Computed values

When SrZnO2 [Pnma] (at 8 GPa) is calculated with HSE, the computed band-gap energy is 4.07 eV. In experiments on SrZnO2 (Pnma), the band gap is 3.95 eV (nanostructure, optical absorption edge).

When Ti3HfN4 [No. 221] is calculated with PBEsol+SOC, the average DOS within approximately ±0.2 eV of the Fermi level is 0.435 states/eV per atom.

We ran MS1 on Zn2LaBaSi2 [No. 164] and found that its average DOS within approximately ±0.2 eV of the Fermi level is 0.514 states/eV per atom.

When Al3Ti [No. 221] (on the lattice of TiRu3) is calculated with PET-OMat-S (machine-learned potential) (remark: without LO-TO splitting), the top zone-centre optical mode is 403 cm⁻¹.

We ran HSE on IrZr2 [No. 140] (+1.5% shear strain between [100] and [001]) and found that its average DOS within approximately ±0.2 eV of the Fermi level is 0.699 states/eV per atom, its E_strained − E_unstrained is 0.696 meV/atom and its σ_shear is 0.736 GPa.

When GaBP2 [No. 115] (+1.2% biaxial strain in the (110) plane) is calculated with GGA-PBEsol, the lowest zone-centre optic mode frequency (negative when imaginary) is 163.6 cm⁻¹, the average κL at 300 K is 72.85 W/m-K, the in-plane (⊥ c) lattice thermal conductivity at 300 K is 80.82 W/m-K, the c-axis phonon thermal conductivity κph at T = 300 K is 56.90 W/m-K and the lattice thermal conductivity (κxx + κyy + κzz)/3 at 300 K with one isotope per element is 79.48 W/m-K.

We ran PET-MAD-S 1.6 (machine-learned potential) on Zr2N2S [No. 139] and found that its average volume per atom is 20.7 A^3/atom. As measured, Zr2N2S (P-3m1) has a volume of 14.43 Å³/atom (diffraction).

When AlInBSb3 [No. 31] is calculated with PET-OMAD-S (machine-learned potential), the average volume per atom is 26.3 A^3/atom.